DFT results

KTlSeS in Ima2, +1.5% uniaxial strain along [010] by GLLB-SC -> calculated VBM–CBM gap 2.47 eV
Li₃Tl₂Br₅ (lithium thallium bromide) in C2/m, +0.5% biaxial strain in the (001) plane by DD-r²SCANH+SOC -> calculated VBM–CBM gap 4.74 eV
Zn₂TiSnO₆ (zinc titanium tin oxide) in R3 by PBE0+SOC -> calculated VBM–CBM gap 5.30 eV
BAl₃N₃P in Amm2 by HISS -> calculated VBM–CBM gap 2.20 eV
Ta₂Mo₂CN in Imm2 by optB88-vdW -> calculated VBM–CBM gap 0.00 eV
RbCuO₂ (rubidium copper oxide) in Cmcm by MS2 -> calculated VBM–CBM gap 1.54 eV
NbCo₂Ga intermetallic in I4/mmm by HSE03 -> calculated VBM–CBM gap 0.00 eV
KNbO₂ (potassium niobium oxide) in R3m by DFT-HSE06 -> calculated VBM–CBM gap 2.03 eV
Ta2Ti3CN4 in P-6m2 by DFT-r2SCAN -> calculated VBM–CBM gap 0.00 eV
ordered ScTe₀.₅Se₀.₅ in P6̄m2 by DFT-r2SCAN -> calculated VBM–CBM gap 0.00 eV
Cs₂NaAlBr₆ (cesium sodium aluminum bromide) in Fm3̄m by DD-r²SCANH -> calculated VBM–CBM gap 5.44 eV
ordered GeS₁.₅Se₀.₅ in Pm, +2% biaxial strain in the (100) plane, other dimensions held by DFT-HSE06 -> calculated VBM–CBM gap 0.93 eV
Ca₄Zr₃PbO₁₂ (calcium zirconium lead oxide) in Im3̄m by DFT-r2SCAN -> calculated VBM–CBM gap 3.44 eV
ordered Sc₀.₆In₀.₂Al₀.₂N in I4mm by RS-DDH -> calculated VBM–CBM gap 1.31 eV
SrYScTe₄ (strontium yttrium scandium telluride) in P2/m by DFT-HSE06 -> calculated VBM–CBM gap 1.25 eV
PdSi₂ (palladium silicide) in Pnnm by r²SCAN+rVV10 -> calculated VBM–CBM gap 0.00 eV
BaCu₂Sn₂ intermetallic in C2/m by DFT-HSE06 -> calculated VBM–CBM gap 0.00 eV
ordered Mo₀.₇₅W₀.₂₅O₃ in P1, -3% biaxial strain in the (001) plane by AM05 -> calculated VBM–CBM gap 1.85 eV
MgGeP2 in I-42d, +1.6% uniaxial strain along [001] by DFT-PBEsol -> calculated VBM–CBM gap 1.40 eV; vs lab value: unstrained MgGeP2 (sphalerite, F-43m): band gap = 2.0 eV
PtS (platinum sulfide) in P4₂/m by HISS+SOC -> calculated VBM–CBM gap 1.91 eV; vs lab value: PtS (P42/mmc): optical gap = 1.4 eV (at an unstated temperature, by diffuse reflectance)
ordered Ta₀.₅Nb₀.₅PtZn₄ in C2/m by r²SCAN+SOC -> calculated VBM–CBM gap 0.00 eV
Zn₃SSeTe in Cm by DFT-HSE06 -> calculated VBM–CBM gap 2.05 eV
ordered InTe₀.₅S₀.₅ in Pmn2₁ by B3LYP -> calculated VBM–CBM gap 2.12 eV
MgPd₂Al intermetallic in P4/mmm by DFT-HSE06 -> calculated VBM–CBM gap 0.00 eV
VGa₂F₄ (vanadium gallium fluoride) in I4/mmm by DFT-PBEsol -> calculated VBM–CBM gap 0.00 eV
ordered RbLiTe₀.₅Se₀.₅ in Imma, +1% uniaxial strain along [001] by DFT-HSE06 -> calculated VBM–CBM gap 3.03 eV
Zn9AlGa2 in P-1 by DFT-HSE06 -> calculated VBM–CBM gap 0.00 eV
ordered Sn₀.₂₅Si₀.₂₅Ge₀.₅SSe in C2/m by rVV10 -> calculated VBM–CBM gap 0.00 eV
ZrFe₅ intermetallic in F4̄3m by DFT-HSE06 -> calculated VBM–CBM gap 0.00 eV
La3Y2Si2O12 in C2/m by DFT-r2SCAN -> calculated VBM–CBM gap 0.00 eV
Y₂CoAl₃ intermetallic in Cm by DFT-HSE06 -> calculated VBM–CBM gap 0.00 eV
Cu2Si in P4/nmm, on the lattice of Ni2Si by DFT (LDA) -> calculated VBM–CBM gap 0.00 eV